Al$_{2}$YN$_{3}$ (space group Cmc2$_{1}$), using the InAl$_{2}$N$_{3}$ cell parameters
functional: PBEsol
computed min. direct gap: 2.853 eV

V3C (space group Cmcm)
functional: PBEsol
min. optical phonon freq. at Γ (imag. as negative): 201.1 1/cm
λ$_{ep}$: 0.331
electron MFP at 300 K: 6.035 nm

AcScSeO6 (space group P312)
functional: SevenNet-0+D3(BJ) (machine-learned potential)
elastic constant C$_{44}$: 49.03 GPa
isotropic Poisson ratio (VRH): 0.315
isotropic aggregate V$_{P}$: 5.274 km/s
transverse elastic wave velocity in the polycrystal: 2.743 km/s
θ$_{D}$ from elastic constants: 379.4 K

In4PAs3 (space group Pm)
functional: PET-OMAD-S (machine-learned potential)
bulk elastic modulus: 56 GPa

Ag$_{2}$PtPd$_{3}$S$_{6}$ (space group P$\bar{3}$m1), pressurized to 16 GPa
functional: B1WC
mean atomic volume: 15 A^3/atom

PbSb2O6-type MnSb$_{2}$O$_{6}$
functional: r2SCAN
maximum atom-resolved spin moment: 4.490 μB
measured: MnSb2O6 (trigonal chiral P321): ordered moment 4.6 μB (for Mn, 2.6 K, neutron powder diffraction)

RbSnAlF6 (space group P1, No. 1), in the CsSnAlF6 lattice
functional: HSE06
computed min. direct gap: 6.101 eV

Ag$_{3}$Pt (space group Pm$\bar{3}$m), pressurized to 4 GPa
functional: SCAN
mean atomic volume: 16 A^3/atom

InCu$_{6}$Li (space group P$\bar{6}$m2)
functional: r2SCAN
mean atomic volume: 13 A^3/atom

Sb$_{2}$S$_{2}$Se (space group R$\bar{3}$m), ε$_{biax}$ = -2.25% in the (0001) plane
functional: HSE06+D3
computed band-gap energy: 1.0 eV
measured: Sb2S2Se (alloy, Pnma): band gap 1.42 eV (film, optical transmission)

KRbCs$_{2}$Cl$_{4}$ (space group P2/m)
functional: r2SCAN
computed band-gap energy: 5.5 eV

AuPt$_{4}$ (space group R$\bar{3}$m)
functional: EAM (force field)
remark: without LO-TO splitting
maximum zone-center phonon frequency (no LO-TO splitting): 155 1/cm

HfZrPd2 (space group Pmmm)
functional: LDA
mean atomic volume: 17 A^3/atom

Al$_{2}$Ca$_{3}$S$_{6}$ (space group R3)
functional: PBEsol
remark: without LO-TO splitting
maximum zone-center phonon frequency (no LO-TO splitting): 489 1/cm

Al$_{2}$LiY$_{3}$ (space group P4/mmm), using the Sc$_{3}$LiAl$_{2}$ cell parameters
functional: PBEsol
computed band-gap energy: 0.0 eV

Al$_{2}$In$_{3}$As$_{4}$Sb (space group Imm2)
functional: HISS+SOC
electron effective mass m*: 0.09 m_0